First-principles data

r²SCAN run on Cr2CaLi2O8 (space group P-3) finished: volume per atom = 14 Å^3/atom
r²SCAN run on Zr3Ni4Sb4 (space group P-43m) finished: volume per atom = 20 Å^3/atom
r2SCAN+rVV10 run on SbTeI (space group P3m1) finished: volume per atom = 36 Å^3/atom; vs observed: SbTeI (C2/m): volume = 34.63 Å³/atom (diffraction)
r²SCAN run on Na2Pd3S4 (space group Immm) finished: volume per atom = 19 Å^3/atom